{"formula": "FeCuCaGe2", "sg": "I-4m2", "case": "+2.4% biaxial strain in the (001) plane", "xc": "GGA-PBEsol", "remark": "not the ground state", "net magnetization [μB/atom]": 0.45}
{"formula": "Sr2CrTaO6", "sg": "P4/mbm", "xc": "PBEsol+SOC", "remark": "not the ground state", "net magnetization [μB/atom]": 0.29}
{"formula": "Zr2VNi4Si4", "sg": "Imm2", "xc": "SOGGA", "net magnetization [μB/atom]": 0.08}
{"formula": "Cu2AgScF8", "sg": "I-4", "case": "+3.6% biaxial strain in the (001) plane", "xc": "SCAN+rVV10", "net magnetization [μB/atom]": 0.17}
{"formula": "NiPtFe2N", "sg": "P4/mmm", "case": "at 15 GPa", "xc": "HSE", "net magnetization [μB/atom]": 1.38}
{"formula": "C14H24CoN2O15As4", "sg": "C2/c", "xc": "r2SCAN+rVV10", "net magnetization [μB/atom]": 0.05}
{"formula": "Co2B", "sg": "I4/mcm", "case": "-0.5% uniaxial strain along [110]", "xc": "HSE", "remark": "doubtful: the cells may differ in a second way, such as a distortion that only some of them made, so their differences needn't come from the stated change", "net magnetization [μB/atom]": 0.98, "observed": "unstrained Co2B (I4/mcm): saturation moment per atom = 0.507 μB (printed per 3d atom)"}
{"formula": "MgVO3", "sg": "R-3", "case": "spins ferromagnetic", "xc": "r2SCAN+D3(BJ)-ATM", "net magnetization [μB/atom]": 0.20}
{"formula": "NiCoV2Si2", "sg": "P-4m2", "case": "+0.5% biaxial strain in the (001) plane", "xc": "optB88-vdW", "remark": "doubtful", "net magnetization [μB/atom]": 0.11}
{"formula": "Mn3NiAl4", "sg": "C2/m", "xc": "GGA-PBEsol", "net magnetization [μB/atom]": 0.65}
{"formula": "Na2ScTiS4", "sg": "P2/m", "xc": "r²SCAN", "net magnetization [μB/atom]": 0.12}
{"formula": "NiWO4", "sg": "P2/c", "xc": "B1WC", "net magnetization [μB/atom]": 0.33}
{"formula": "CuSeO3", "sg": "P2_1/m", "case": "on the lattice of AgSeO3", "xc": "HSE", "net magnetization [μB/atom]": 0.20, "observed": "unstrained CuSeO3 (Pnma): saturation moment per atom = 0.14 μB (powder, magnetometry)"}
{"formula": "CaMn2O3", "sg": "Cmmm", "xc": "GGA-PBEsol", "net magnetization [μB/atom]": 1.10}
{"formula": "MnCd3S3Se", "sg": "Amm2", "case": "+2% biaxial strain in the (001) plane", "xc": "DFT-LDA", "net magnetization [μB/atom]": 0.62}
{"formula": "InGaFe", "sg": "Pmmm", "case": "spins alternating (001) planes", "xc": "GGA-PBEsol", "net magnetization [μB/atom]": 0.00}
{"formula": "PtCoU2Ge", "sg": "Pmc2_1", "xc": "r²SCAN", "net magnetization [μB/atom]": 0.56}
{"formula": "MnCsBr3", "sg": "Pm-3m", "case": "on the lattice of CsMnCl3", "xc": "GGA-PBEsol", "net magnetization [μB/atom]": 0.00}
{"formula": "SnNiCo2", "sg": "P4/mmm", "xc": "GGA-PBEsol", "remark": "doubtful: it relaxed to a cell whose proportions differ from the given one's by over 8%", "net magnetization [μB/atom]": 0.53}
{"formula": "Co4MoTa", "sg": "P-3m1", "xc": "rMGGAC", "net magnetization [μB/atom]": 1.29}
{"formula": "AlCo6Rh", "sg": "P-6m2", "xc": "optB86b-vdW", "net magnetization [μB/atom]": 1.11}
{"formula": "CsFeF6", "sg": "R-3", "xc": "MS1", "net magnetization [μB/atom]": 0.38}
{"formula": "IrBaK2O4", "sg": "I-4m2", "case": "-2% biaxial strain in the (001) plane", "xc": "HSE", "net magnetization [μB/atom]": 0.00}
{"formula": "MnMgTeO6", "sg": "P312", "case": "at 4 GPa", "xc": "r²SCAN", "remark": "not the ground state", "net magnetization [μB/atom]": 0.33}